Simulation summary

ordered W0.5Mo0.5O3 [No. 38], 2D sheet, layer count 2 by r2SCAN+rVV10 (remark: doubtful: the smearing may have much effect on the result) -> ionization energy 9.01 eV
SeTe(100) slab [No. 5], 5.6 Å thick film by PBEsol -> surface energy per unit area 0.33 J/m2
disilicon dinitride oxide, (110)-oriented film, around 14 Å in thickness by r2SCAN -> theoretical minimum direct band gap 4.506 eV
B1 yttrium nitride(001) slab, 14.6 Å thick film by r2SCAN -> surface energy per unit area 1.14 J/m2
rhombohedral germanium selenide [No. 160] by HSE06@PBE -> theoretical minimum direct band gap 0.583 eV; vs measured: GeSe (Pnma): smallest direct gap 1.15 eV (single crystal, room-temperature absorption)
CdSb-type zinc monoarsenide(001) slab, 7.6 Å thick film by rev-vdW-DF2 -> ionization energy 4.93 eV
AlBN2, (11-20) film, about 7 Å thick ({110} on the underlying cubic axes), with As for the outermost Al by optB88-vdW -> electron affinity (EA) 3.66 eV
orthorhombic PtSi [Pnma] by PBEsol -> electronic density of states near the Fermi level (within about 0.2 eV) 0.231 states/eV per atom